## Bi2PdB8N8 (R-3m)
vdW-DF3-opt2 results
magnetization M: 0.00 μ_B/atom

## La-Nb-Sn compound LaNbSn2 (Pmmm, orthorhombic)
DFT (r2SCAN) results
magnetization M: 0.00 μ_B/atom

## In2Ge2S3 (I2_13, cubic)
r²SCAN+rVV10 results
magnetization M: 0.00 μ_B/atom

## MnTh2N3 (manganese thorium nitride) (Immm, orthorhombic)
DFT (r2SCAN) results
magnetization M: 0.00 μ_B/atom

## ThZr2Se3S3 (P31m, trigonal)
r²SCAN+rVV10 results
magnetization M: 0.00 μ_B/atom

## NiMnTi2N4 (Pmmn)
DFT (r2SCAN) results
magnetization M: 0.00 μ_B/atom

## zirconium titanate (Cmcm, orthorhombic)
DFT (r2SCAN) results
magnetization M: 0.00 μ_B/atom

## BaCe2O2N2 (R-3m, rhombohedral)
DFT (r2SCAN) results
magnetization M: 0.00 μ_B/atom

## TaSi (tantalum silicide) (Pnma, orthorhombic)
DFT (r2SCAN) results
magnetization M: 0.00 μ_B/atom

## Sr2Ge3O8 (C2/m)
DFT (r2SCAN) results
magnetization M: 0.00 μ_B/atom

## Zn4Ge5As6Po (F-43m, cubic)
DFT (r2SCAN) results
magnetization M: 0.00 μ_B/atom

## Hf2W3Tc2Zn (P4/mmm)
DFT (r2SCAN) results
magnetization M: 0.00 μ_B/atom

## CSb7 (P-3m1)
r²SCAN+rVV10 results
magnetization M: 0.00 μ_B/atom

## W-Mo-Fe compound WMoFe2 (R3m, rhombohedral)
DFT (r2SCAN) results
magnetization M: 0.45 μ_B/atom

## BaCu2S2 (barium copper sulfide) (P2_1/c, monoclinic)
DFT (r2SCAN) results
magnetization M: 0.00 μ_B/atom

## ZnMnVN3 (C2221)
DFT (r2SCAN) results
magnetization M: 0.00 μ_B/atom

## dititanium trioxide (Immm, orthorhombic)
r²SCAN+U results
magnetization M: 0.00 μ_B/atom

## Na3AgPd2Te4 (Pmn21)
r²SCAN+rVV10 results
magnetization M: 0.00 μ_B/atom

## Sr3MnO4 (strontium manganese oxide) (Pca2_1, orthorhombic)
DFT (r2SCAN) results
magnetization M: 0.00 μ_B/atom

## Mn-Ni-Pt compound Mn4NiPt3 (I4/mmm, tetragonal)
DFT (r2SCAN) results
magnetization M: 0.00 μ_B/atom

## HoNiPb5 (Pm)
DFT (r2SCAN) results
remark: 4f moments left out; the magnetic order is undecided
magnetization M: 0.00 μ_B/atom

## Ni2SeS (Pbcm, orthorhombic)
r²SCAN+rVV10 results
magnetization M: 0.00 μ_B/atom

## chromium thiobromide (Pmmn, orthorhombic)
r²SCAN+rVV10 results
remark: the magnetic order is undecided
magnetization M: 1.00 μ_B/atom
experiment: saturation moment per atom 0.9167 μB (orthorhombic layered van der Waals, single crystal, in a saturating field, magnetization)

## Ti5NiN (titanium nickel nitride) (P4/mmm, tetragonal)
DFT (r2SCAN) results
magnetization M: 0.27 μ_B/atom

## Ni2Sb2Te5 (P3, trigonal)
DFT (r2SCAN) results
magnetization M: 0.00 μ_B/atom

## YHf3N5 (yttrium hafnium nitride) (Cmcm, orthorhombic)
DFT (r2SCAN) results
magnetization M: 0.00 μ_B/atom

## MgSc3GeN5 (Pm, monoclinic)
DFT (r2SCAN) results
magnetization M: 0.00 μ_B/atom

## ScSnSbS5 (C2/m)
r²SCAN+rVV10 results
magnetization M: 0.00 μ_B/atom

## InNbRuS5 (indium niobium ruthenium sulfide) (I-4, tetragonal)
r²SCAN+rVV10 results
magnetization M: 0.00 μ_B/atom

## Na-Mg-Pb compound Na2MgPb (P4/nmm, tetragonal)
DFT (r2SCAN) results
magnetization M: 0.00 μ_B/atom

## AuScO (gold scandium oxide) (R-3m, rhombohedral)
DFT (r2SCAN) results
magnetization M: 0.00 μ_B/atom

## lead(IV) fluoride (I4/mmm, tetragonal)
DFT (r2SCAN) results
magnetization M: 0.00 μ_B/atom